Crystal, Space group, Case, observed, Method, Result
(H3O)Na3(SO4)2·H2O, "P1, #1", -, -, r2SCAN, atomic volume 10.8 Å^3/atom
AlB2O6Y, "C2/c, #15", -, -, r2SCAN, atomic volume 8.6 Å^3/atom
CdNi2O4, I41/amd, -, -, r2SCAN+U+rVV10, net magnetic moment μ 0.29 Bohr magnetons per atom
BBaCuLaO5, "P4bm, #100", -, -, r2SCAN, volumetric mass density 6.12 g/cm³; energy relative to competing phases -18 meV atom⁻¹; E_coh 6.09 eV atom⁻¹
BLiO6Si2, "I-42d, #122", -, -, PBE, volumetric mass density 2.60 g/cm³; energy relative to competing phases 74 meV atom⁻¹; E_coh 6.13 eV atom⁻¹
Mg2PN3, Cc, -, -, DD-RSH-CAM, offset of the lowest direct gap above the band gap calculated with DD-RSH-CAM 0.06 eV
Y2Co9Ni8, R-3m, -, -, r2SCAN, atomic volume 12.4 Å^3/atom
Ta4B3C2, Cmcm, -, -, PBE, net magnetic moment μ 0.00 Bohr magnetons per atom
tetragonal triiron boride, "I-4, #82", transition: Curie, -, r2SCAN disordered spins, mean-field Curie temperature from disordered local moments 1858 K
1H-AlCaSi, "P-6m2, #187", -, -, PBE, heat of formation -0.39 eV atom⁻¹
Fe4Pt2Y, "P42/mnm, #136", -, -, r2SCAN, net magnetic moment μ 1.74 Bohr magnetons per atom
CoO2Rb2, "I4/mmm, #139", -, -, r2SCAN+rVV10, atomic volume 22.4 Å^3/atom
zinc diphosphide, "Pna21, #33", -, -, "PBEsol, quasi-harmonic to first order", direction-averaged linear CTE at 300 K from PBEsol 6.7 10⁻⁶/K; average linear thermal expansion coefficient from 300 to 1000 K calculated with PBEsol 7.7 10⁻⁶/K; PBEsol Grüneisen parameter γ at 300 K 0.84; (∂P/∂T)_V at 300 K from PBEsol 1.53 MPa/K
Sr2ZnReO6, I4/m, -, -, PBE, heat of formation -2.15 eV atom⁻¹
NiAs-type PtSb, P63/mmc, -, "formation enthalpy -105 kJ/mol (298.15 K, direct synthesis calorimetry)", the RPA on formation and cohesion (on PBE's orbitals), ΔEf^RPA -0.41 eV atom⁻¹
PdRhSe4, "P2/m, #10", -, -, r2SCAN, volumetric mass density 7.20 g/cm³; E_coh 3.67 eV atom⁻¹; density of states at the Fermi level 0.27 per eV per atom
Mn5GaO8, I-4m2, -, -, r2SCAN, heat of formation -2.03 eV atom⁻¹
Be2O5Y2, "Cc, #9", -, -, r2SCAN, net magnetic moment μ 0.00 Bohr magnetons per atom
AsMoNb, "Pnma, #62", -, -, PBE, heat of formation -0.31 eV atom⁻¹
Rh2Te, Pnma, -, -, r2SCAN, bulk modulus K 166 GPa
CaCr2NaO6, "Pc, #7", -, -, r2SCAN+U, net magnetic moment μ 0.00 Bohr magnetons per atom
IRaRbTe, "F-43m, #216", -, -, r2SCAN, volumetric mass density 4.65 g/cm³; energy relative to competing phases 81 meV atom⁻¹; E_coh 3.22 eV atom⁻¹
Ac2NiCoO6, R-3, -, -, HSE06, calculated energy band gap 1.31 eV
BiFTe, "P3m1, #156", -, -, r2SCAN+D4, heat of formation -1.23 eV atom⁻¹